DFT results

Within r2SCAN+DMFT at 600 K with a fixed double counting, paramagnetic, Nb$_{12}$Mn$_{3}$Sn (Fm-3) (double counting: fixed, bands: r2scan, kelvin: 600) is found to have a DMFT-calculated electronic gap of the paramagnet of 0.0 eV, a DMFT quasiparticle mass enhancement m*/m$_{b}$ of 1.31, a Sommerfeld parameter γ per f.u. in dynamical mean-field theory (DMFT) of 53.5 mJ/(mol K²), a largest long-lived local moment along one axis in paramagnetic DMFT of 0.93 μ_B and a largest DMFT instantaneous local moment m$_{inst}$ along the spin quantisation axis of 2.32 μ_B.

Li$_{2}$Ti$_{5}$Se$_{8}$ (C2/m) (double counting: fixed, bands: r2scan, kelvin: 600) was studied in r2SCAN+DMFT at 600 K with a fixed double counting, paramagnetic, where its DMFT-calculated electronic gap of the paramagnet equals 0.0 eV, its largest long-lived local moment along one axis in paramagnetic DMFT equals 0.88 μ_B and its largest DMFT instantaneous local moment m$_{inst}$ along the spin quantisation axis equals 1.61 μ_B.

NaYFe$_{2}$C$_{4}$ (Amm2) (double counting: fixed, bands: r2scan, kelvin: 600) was studied in r2SCAN+DMFT at 600 K with a fixed double counting, paramagnetic, where its DMFT-calculated electronic gap of the paramagnet equals 0.0 eV, its largest long-lived local moment along one axis in paramagnetic DMFT equals 1.10 μ_B and its largest DMFT instantaneous local moment m$_{inst}$ along the spin quantisation axis equals 2.01 μ_B.

FeCoCu$_{2}$Be$_{3}$ (I4mm) (double counting: fixed, bands: r2scan, kelvin: 600) was studied in r2SCAN+DMFT at 600 K with a fixed double counting, paramagnetic, where its DMFT-calculated electronic gap of the paramagnet equals 0.0 eV, its largest long-lived local moment along one axis in paramagnetic DMFT equals 1.28 μ_B and its largest DMFT instantaneous local moment m$_{inst}$ along the spin quantisation axis equals 2.01 μ_B.

Ti2Cr2AlC3 (P63/mmc) (double counting: fixed, bands: r2scan, kelvin: 600) was studied in r2SCAN+DMFT at 600 K with a fixed double counting, paramagnetic, where its DMFT-calculated electronic gap of the paramagnet equals 0.0 eV, its largest long-lived local moment along one axis in paramagnetic DMFT equals 0.64 μ_B and its largest DMFT instantaneous local moment m$_{inst}$ along the spin quantisation axis equals 2.02 μ_B.

La12CoNi6 (Im-3) (j: 0.3, double counting: fixed, bands: pbesol, kelvin: 600) was studied in PBEsol+DMFT at 600 K with J = 0.3 eV and a fixed double counting, paramagnetic, where its DMFT-calculated electronic gap of the paramagnet equals 0.0 eV, its DMFT quasiparticle mass enhancement m*/m$_{b}$ equals 1.13, its Sommerfeld parameter γ per f.u. in dynamical mean-field theory (DMFT) equals 45.6 mJ/(mol K²), its largest long-lived local moment along one axis in paramagnetic DMFT equals 0.53 μ_B and its largest DMFT instantaneous local moment m$_{inst}$ along the spin quantisation axis equals 1.44 μ_B.

LaMgCo2 (Pmma) (double counting: fixed, bands: pbesol, kelvin: 600) was studied in PBEsol+DMFT at 600 K with a fixed double counting, paramagnetic, where its DMFT-calculated electronic gap of the paramagnet equals 0.0 eV, its DMFT quasiparticle mass enhancement m*/m$_{b}$ equals 1.93, its Sommerfeld parameter γ per f.u. in dynamical mean-field theory (DMFT) equals 46.8 mJ/(mol K²), its largest long-lived local moment along one axis in paramagnetic DMFT equals 0.68 μ_B and its largest DMFT instantaneous local moment m$_{inst}$ along the spin quantisation axis equals 1.54 μ_B.

Within r2SCAN+DMFT at 600 K with U = 8.1 eV and a fixed double counting, paramagnetic, NaCaNi2Ti8N12 (C2/m) (u: 8.1, double counting: fixed, bands: r2scan, kelvin: 600) is found to have a DMFT-calculated electronic gap of the paramagnet of 0.0 eV, a largest long-lived local moment along one axis in paramagnetic DMFT of 0.40 μ_B and a largest DMFT instantaneous local moment m$_{inst}$ along the spin quantisation axis of 1.36 μ_B.

V$_{4}$MoS$_{8}$ (Cm) (double counting: fixed, kelvin: 600) was studied in PBEsol+DMFT at 600 K with a fixed double counting, paramagnetic, where its DMFT-calculated electronic gap of the paramagnet equals 0.0 eV, its DMFT quasiparticle mass enhancement m*/m$_{b}$ equals 1.80, its Sommerfeld parameter γ per f.u. in dynamical mean-field theory (DMFT) equals 23.3 mJ/(mol K²), its local magnetic moment at long times in dynamical mean-field theory equals 2.10 μ_B and its instantaneous local moment from dynamical mean-field theory equals 2.49 μ_B.

Measurements on CrAs (Pnma) find a band gap of 0 eV (a metal, no gap). Within PBEsol+DMFT at 600 K with a fixed double counting, paramagnetic, chromium arsenide (P6$_{3}$/mmc) (double counting: fixed, bands: pbesol, kelvin: 600) is found to have a DMFT-calculated electronic gap of the paramagnet of 0.0 eV, a local magnetic moment at long times in dynamical mean-field theory of 2.94 μ_B and an instantaneous local moment from dynamical mean-field theory of 3.27 μ_B.

V$_{3}$Te$_{2}$ (I4/mmm) was studied in r2SCAN+DMFT at 600 K with a fixed double counting, paramagnetic, where its DMFT-calculated electronic gap of the paramagnet equals 0.0 eV, its DMFT quasiparticle mass enhancement m*/m$_{b}$ equals 1.30, its Sommerfeld parameter γ per f.u. in dynamical mean-field theory (DMFT) equals 11.9 mJ/(mol K²), its largest DMFT instantaneous local moment m$_{inst}$ along the spin quantisation axis equals 1.92 μ_B and its largest long-lived local moment along one axis in paramagnetic DMFT equals 0.23 μ_B.

Within r2SCAN+DMFT at 600 K with U = 6.9 eV, J = 0.44 eV and a fixed double counting, paramagnetic, Co$_{8}$Sn (R-3) (u: 6.9, j: 0.44, double counting: fixed, bands: r2scan, kelvin: 600) is found to have a DMFT-calculated electronic gap of the paramagnet of 0.0 eV, a largest long-lived local moment along one axis in paramagnetic DMFT of 0.56 μ_B and a largest DMFT instantaneous local moment m$_{inst}$ along the spin quantisation axis of 1.44 μ_B.